CoMnNiPt (Pmm2, No. 25), +0.5% equibiaxial strain in (100) | GGA-PBEsol | electronic density of states near the Fermi level (within about 0.2 eV) 1.097 states/eV per atom | mean Fermi speed 2.355 10⁵ m/s | spin polarization P close to the Fermi level -16.62 % | highest spin moment of any atom 3.223 Bohr magnetons | strain energy 0.576 meV per atom | average in-plane stress (tensile positive) 2.058 GPa
AlInP₂ (P4̄m2, No. 115), +1.6% equibiaxial strain in (001) | r²SCAN | softest optical mode frequency at q = 0 (negative if unstable) 110.0 cm-1
Heusler Ag₂InLa | GGA-PBEsol | atomic volume 22.4 Å^3/atom; vs experiment: volume = 22.90 Å³/atom (diffraction)
O₂PbSn (Cmc2₁, No. 36), +1.5% equibiaxial strain in (001) | rev-vdW-DF2 | distance from Pb to its farthest first-shell neighbor 2.540 angstrom | strain perpendicular to the (001) plane -1.230 %